Simulation summary

Task: estimate the HSEsol result for SrCuAsF in P4/nmm.
Answer: elastic stiffness constant C33 82.37 GPa, elastic stiffness constant C44 44.32 GPa, ν_H 0.272, v_L (polycrystal) 4.541 km/s, polycrystalline shear wave velocity 2.543 km/s and Θ_D (elastic) 323.7 K

Task: estimate the PET-OMat-S (machine-learned potential) result for Nb5Mo in Cmmm.
Answer: lowest q = 0 optical phonon frequency ν_opt (minus sign if imaginary) 111.7 1/cm

Q: What does optPBE-vdW give for ordered W0.5Mo0.5Se2 in Cm (at 6 GPa) (remark: without LO-TO splitting)?
A: The highest-frequency Γ mode without LO–TO splitting is 333 1/cm.

Task: estimate the r²SCAN+D3(BJ)+SOC result for AuAlSiSe4 in I-4.
Answer: electron effective mass m* 0.20 m_e

Task: estimate the DFT (PBEsol) result for Cs3TaO2S2 in Imm2 (at 1.5 GPa) (remark: without LO-TO splitting).
Answer: highest-frequency Γ mode without LO–TO splitting 845 1/cm

Task: estimate the GLLB-SC result for ordered BeMgS0.5Te1.5 in Pmm2.
Answer: hole conductivity effective mass (directional harmonic mean) 0.473 m_e

Q: What does hybrid DFT (HSE06) give for Ba2CaSeO6 in Fm-3m?
A: The theoretical band gap E_g is 4.44 eV.

Task: estimate the DFT (PBEsol) result for LaYHgZn in F-43m (remark: without LO-TO splitting).
Answer: highest-frequency Γ mode without LO–TO splitting 130 1/cm

Q: What does DFT (PBEsol) give for ordered Cs2Si0.5Ge0.5S3 in Cm (at 4 GPa)?
A: The lowest q = 0 optical phonon frequency ν_opt (minus sign if imaginary) is 20.61 1/cm.

Q: What does HISS+SOC give for CsAcTe2 in R-3m?
A: The V/N is 46.1 Å3/atom.

Q: What does DFT (r2SCAN) give for ordered Mg0.2Hg0.4Cd0.4S in Imm2 (remark: without LO-TO splitting)?
A: The highest-frequency Γ mode without LO–TO splitting is 353 1/cm.

Q: What does HISS give for HfCu4Zn in F-43m?
A: The theoretical band gap E_g is 0.00 eV.

Q: What does rVV10 give for bismuth sulfoiodide in C2/m?
A: The lowest q = 0 optical phonon frequency ν_opt (minus sign if imaginary) is 36.20 1/cm.

Task: estimate the HSE06+D3(BJ) result for indium selenoiodide in C2/m.
Answer: V/N 32.4 Å3/atom
As measured, InSeI (I41/a) has a volume of 36.45 Å³/atom (diffraction).

Task: estimate the RPA@r²SCAN result for OsPdSb in F-43m.
Answer: enthalpy of formation 0.32 eV per atom

Q: What does HSE06+D3(BJ) give for HgGaF4 in P-1 (remark: doubtful)?
A: The electron effective mass m* is 0.64 m_e.

Q: What does hybrid DFT (HSE06) give for LaY4Cu in P4/mmm?
A: The average DOS within approximately ±0.2 eV of the Fermi level is 1.170 states/eV per atom, the Voigt–Reuss–Hill shear modulus is 22.06 GPa, the E_Hill is 56.11 GPa, the elastic stiffness constant C11 is 74.38 GPa, the elastic stiffness constant C12 is 25.41 GPa and the elastic stiffness constant C13 is 25.88 GPa.

Q: What does HLE17 give for CdCuGe2P4 in I-4?
A: The average DOS within approximately ±0.2 eV of the Fermi level is 0.540 states/eV per atom.

Q: What does DFT (PBEsol) give for In5NAs3Sb in R3m (at 1 GPa)?
A: The average DOS within approximately ±0.2 eV of the Fermi level is 0.097 states/eV per atom.

Task: estimate the rVV10 result for V3S2 in I4/mmm.
Answer: bulk modulus B_0 77 GPa

Task: estimate the TASK result for GdScCu2O2Te2 in P4mm.
Answer: electron effective mass m* 1.15 m_e

Task: estimate the r²SCAN+D3(BJ) result for ordered Sc0.2Al0.4Ga0.4N in R3m.
Answer: V/N 11.5 Å3/atom

Task: estimate the EAM (force field) result for TaNi in P4/nmm.
Answer: elastic stiffness constant C11 121.4 GPa, elastic stiffness constant C12 131.6 GPa, elastic stiffness constant C13 122.8 GPa, elastic stiffness constant C33 176.3 GPa and elastic stiffness constant C44 66.38 GPa

Task: estimate the DFT (r2SCAN) result for Zn3TeS2 in I2_12_12_1 (+2% biaxial strain in the (001) plane).
Answer: V/N 20.7 Å3/atom